Simulation summary

Q: What does r2SCAN+rVV10 give for a (101̄2)-oriented surface of Sb₂B₉N₉ (space group P321)?
A: The surface energy per unit area is 2.17 J/m2.

Task: estimate the DFT-r2SCAN result for Ca₃LaMnBi₅ (space group R3̄m).
Answer: heat of formation -0.75 eV per atom

Q: What does rev-vdW-DF2 give for La2SI2 (space group R-3m)?
A: The mass per unit volume is 5.56 g/cm3, the formation energy ΔEcp relative to the most competing phases is -41 meV per atom and the total density of states (TDOS) at EF is 0.31 per eV per atom.

Experiment gives MnSeO3 (Pnma) an ordered moment of 4.64 μB (perovskite, for Mn, 2.6 K, neutron powder diffraction).
Q: What does r2SCAN+U give for manganese selenite (space group Pnma)?
A: The maximum local magnetic moment is 4.27 Bohr magnetons, the saturation magnetisation μ_0M_s is 0.00 T and the energy of the lowest non-ferromagnetic order relative to the ferromagnetic state is -14 meV per magnetic atom.

Task: estimate the DFT-r2SCAN result for ZnHf₂O₅ (space group P6₃/mmc).
Answer: heat of formation -2.98 eV per atom

Q: What does r2SCAN+rVV10 give for CrBi₃As (space group Cc)?
A: The heat of formation is 0.14 eV per atom.

Measurements on Ni2P2O7 (β, C2/m) find a density of 4.1698 g/cm³ (single crystal, 853 K, X-ray density, high-temperature Weissenberg X-ray).
Task: estimate the r2SCAN+U result for Ni2P2O7 (space group Cc).
Answer: mass per unit volume 4.12 g/cm3 and formation energy ΔEcp relative to the most competing phases 26 meV per atom

Task: estimate the DFT-r2SCAN result for Li3YMn2Zr2N6 (space group Cm).
Answer: maximum local magnetic moment 3.50 Bohr magnetons, saturation magnetisation μ_0M_s 0.00 T and energy of the lowest non-ferromagnetic order relative to the ferromagnetic state -329 meV per magnetic atom

Q: What does DFT-r2SCAN give for TcAg₂Zn (space group P3̄m1)?
A: The mass per unit volume is 10.11 g/cm3, the formation energy ΔEcp relative to the most competing phases is 126 meV per atom, the cohesive energy Ec is 3.30 eV per atom and the total density of states (TDOS) at EF is 0.47 per eV per atom.

Task: estimate the DFT-r2SCAN result for Y₄N₂Se₂S (space group C2/m).
Answer: bulk modulus 77 GPa

Q: What does DFT-r2SCAN give for MgZn2GaN3 (space group R3m)?
A: The heat of formation is -0.37 eV per atom.

Task: estimate the r2SCAN+U result for Fe₂VO₅ (space group C2/c).
Answer: spin polarisation of the current along its most favourable direction 0.00 %, max. AM spin splitting 0.00 eV, mean altermagnetic band splitting 0.000 eV and E(lowest non-altermagnetic order) − E(lowest altermagnetic order) -11.9 meV per magnetic atom

Task: estimate the PBEsol+DMFT at 600 K, paramagnetic result for iron(II) oxide (space group Immm) (double counting: following, bands: pbesol, kelvin: 600).
Answer: paramagnetic bandgap Eg calculated with DMFT 2.3 eV, max. long-lived local moment mz (DMFT, PM phase) 3.85 Bohr magnetons and maximum DMFT instantaneous local moment √⟨m_z²⟩ 3.87 Bohr magnetons

Task: estimate the DFT-r2SCAN result for MgCr₂C (space group P3̄m1).
Answer: magnetic moment 0.00 μ_B/atom

Measurements on AlV2O4 (Fd-3m) find a volume of 9.82 Å³/atom (diffraction).
Task: estimate the r2SCAN+U result for AlV₂O₄ (space group Cm).
Answer: atomic volume 10.1 Å3/atom

Task: estimate the DFT-r2SCAN result for Sr₃ScInSb₄ (space group Cc).
Answer: magnetic moment 0.00 μ_B/atom

Q: What does DFT-r2SCAN give for TiFeAs₂ (space group P3̄m1)?
A: The spin-spiral energy gain over the lowest collinear state is 0.0 meV per magnetic atom, the spin-spiral rotation angle per unit length is 0 ° per nm, the angular deviation δθ from collinearity for the nearest twisted spin pair in the magnetic spiral is 0.00 ° and the fractional lowering of the spin-twist energy by competing exchange is 5 %.

Q: What does DFT-r2SCAN give for Fe9Sn (space group P-1)?
A: The mass per unit volume is 8.23 g/cm3, the formation energy ΔEcp relative to the most competing phases is 27 meV per atom, the cohesive energy Ec is 4.50 eV per atom and the total density of states (TDOS) at EF is 0.60 per eV per atom.

Task: estimate the r2SCAN+rVV10 result for Cu₂HgSn₂O₄ (space group P1).
Answer: heat of formation -1.24 eV per atom

Task: estimate the r2SCAN+U result for Li3CoRh2O6 (space group C2/m).
Answer: heat of formation -1.55 eV per atom

Q: What does revTPSS give for Fe₃Co₃Be₂ (space group P4mm)?
A: The magnetic moment is 1.34 μ_B/atom.

Q: What does DFT-r2SCAN give for Sr₂Al₆O₁₁ (space group Pnnm)?
A: The modulus of rigidity (G) is 71 GPa and the Young's modulus E is 178 GPa.

Task: estimate the DFT-r2SCAN result for V₉Fe₄B₂ (space group Cmmm) (remark: the magnetic order is undecided).
Answer: maximum local magnetic moment 2.56 Bohr magnetons, saturation magnetisation μ_0M_s 0.36 T and absolute spin polarisation at the Fermi level 13 %

Q: What does HSE06+D3 give for Cu₃PdSbSe₅ (space group P2₁/m)?
A: The heat of formation is -0.23 eV per atom.